First-principles data

- CdSiN2 (P-6m2): r2SCAN+D3(BJ) calculated E_g 0.0 eV
- orthorhombic TaNbP2 (Imm2): MS2 D(E) averaged from about 0.2 eV below to about 0.2 eV above E_F 0.165 states/eV per atom, ⟨v_F⟩ 3.893 10⁵ m/s
- monoclinic Hf3GeO8 (P2/m), at 3 GPa: WC CBM effective mass 0.53 mₑ
- SrPbTi2O6 (Imm2), +1.5% uniaxial strain along [001]: DFT-PBE maximum distance from Pb to its first-shell neighbors 3.310 Å, average lateral strain -0.180 %
- tetragonal AgYSi2O6 (P4/mmm), at 4 GPa: vdW-DF-C09 calculated E_g (direct) 4.205 eV
- Sr2NCl (R-3m), +2% biaxial strain in the (0001) plane: DFT-PBEsol strain energy per atom 6.042 meV per atom, mean biaxial stress (tension positive) 2.172 GPa
- orthorhombic In4GaP5 (Imm2), +3% uniaxial strain along [001], other dimensions held: DFT-PBEsol mean nearest-neighbour (NN) spacing 2.494 Å, d_min(In–first shell) 2.552 Å, maximum distance from In to its first-shell neighbors 2.579 Å
- rhombohedral CrCdTe2 (R3m): PET-OMat-S (machine-learned potential) cell volume per atom 33 Å³/atom
- orthorhombic Hf3O8 (Cmmm): PW91 (remark: doubtful) D(E) averaged from about 0.4 eV below to about 0.4 eV above E_F 1.143 states/eV per atom
- monoclinic HZO (P2_1/m): DFT-PBEsol calculated E_g (direct) 4.236 eV
- cubic Ru2AsSi (Fm-3m): SevenNet-l3i5 (machine-learned potential) (remark: without LO-TO splitting) highest optical phonon frequency at Γ 205 cm^-1
- B1 hafnium nitride, +1% biaxial strain in the (001) plane: WC D(E) averaged from about 0.2 eV below to about 0.2 eV above E_F 0.299 states/eV per atom, ⟨v_F⟩ 10.98 10⁵ m/s
- orthorhombic Re3Co5 (Pmm2), -2.4% biaxial strain in the (010) plane: DFT-PBEsol a 2.546 Å, cell length b 4.204 Å, length of lattice vector c 8.697 Å, density ρ 15.22 g cm⁻³, mean nearest-neighbour (NN) spacing 2.436 Å, d_min(Re–first shell) 2.461 Å
- zinc-blende GaBi (F-43m): DFT-PBE D(E) averaged from about 0.2 eV below to about 0.2 eV above E_F 0.102 states/eV per atom
- tetragonal BaSrRu2O6 (P4/mmm), +2% uniaxial strain along [110]: LAK calculated E_g 0.0 eV
- ScGaN2 (C2/m): DFT-PBE cell volume per atom 11 Å³/atom
- HfTi4N5 (Immm), at 4 GPa: GFN1-xTB (tight binding) cell volume per atom 9 Å³/atom
- SiGe3O8 (C2): DFT-PBE calculated E_g (direct) 3.802 eV
- orthorhombic WMoSTe3 (Imm2): DFT-PBEsol CBM effective mass 0.57 mₑ
- orthorhombic GaAlN2 (Pmn2_1), +1.6% biaxial strain in the (001) plane, other dimensions held: DFT (LDA) CBM effective mass 0.24 mₑ
- LiPN2 (I-42d), -0.5% biaxial strain in the (001) plane: DFT-PBE a 4.537 Å, length of lattice vector c 7.362 Å, density ρ 2.889 g cm⁻³, mean nearest-neighbour (NN) spacing 1.762 Å, d_min(P–first shell) 1.652 Å, maximum distance from P to its first-shell neighbors 1.652 Å; vs experiment: unstrained LiPN2 (I-42d): a = 4.575, c = 7.118 Å (quoted from Schnick and Luecke)
- Ge2SbGaTe5 (P3m1), -1.2% uniaxial strain along [0001]: rev-vdW-DF2 cell volume per atom 28 Å³/atom
- hexagonal Sc2ZrN2S2 (P-6m2), on the lattice of In2ZrN2S2: MACE-MPA-0 (machine-learned potential) lowest optical phonon frequency at Γ (imaginary shown as negative) -152.6 cm^-1
- monoclinic Li4Ag2Mn2O7 (C2): PBE+U cell volume per atom 11 Å³/atom
- monoclinic Mn5C2 (C2/c), +3% biaxial strain in the (001) plane: DFT-PBEsol maximum distance from C to its first-shell neighbors 2.233 Å, out-of-plane strain ε_⊥ for the (001) orientation -2.110 %
- zinc-blende MnN (F-43m), +2% biaxial strain in the (110) plane, other dimensions held: DFT-r2SCAN (remark: without LO-TO splitting) highest optical phonon frequency at Γ 519 cm^-1
- LiMgH2 (P4/mmm), at 10 GPa: DFT-PBEsol single-crystal elastic constant C13 30.10 GPa, single-crystal elastic constant C33 109.9 GPa, single-crystal elastic constant C44 9.91 GPa, ν_VRH 0.349, isotropic aggregate V_P 8.251 km s⁻¹, polycrystalline shear wave velocity 3.975 km s⁻¹
- CdZnGa4O8 (F-43m), +2.4% uniaxial strain along [110]: DFT-PBEsol density ρ 6.267 g cm⁻³, mean nearest-neighbour (NN) spacing 1.998 Å, d_min(Ga–first shell) 1.975 Å, maximum distance from Ga to its first-shell neighbors 2.054 Å, average lateral strain -0.784 %
- rhombohedral W4Mo (R-3m): SCAN cell volume per atom 15 Å³/atom
- hexagonal TaPbSe2 (P-6m2), +2.25% shear strain between [0001] and [1-100]: DFT (LDA) D(E) averaged from about 0.2 eV below to about 0.2 eV above E_F 0.440 states/eV per atom, ⟨v_F⟩ 4.870 10⁵ m/s
- hexagonal In2SbI (P6_3mc), +1% biaxial strain in the (0001) plane: DFT-HSE06 calculated E_g (direct) 1.208 eV
- orthorhombic MoW3S8 (Imm2), -2% biaxial strain in the (010) plane: DFT (LDA) (remark: doubtful) CBM effective mass 0.43 mₑ